Simulation summary

As measured, MoSSe (P3m1) has an optical gap of 1.78 eV (film, 1 layer, 0 K, photoluminescence of the neutral exciton). Calculations on a sheet of 3R-MoSSe (#160) (2-layer-thick film) with HSE06@PBE yield a theoretical VBM–CBM gap of 1.34 eV.

In experiments on bulk ZrO2 (phase not stated), the band gap is 5.7 eV (approximate). With HSE06@PBE, we obtain for the (110) surface of anatase-type ZrO2 (I41/amd) (7.1 Å film) a theoretical VBM–CBM gap of 5.22 eV.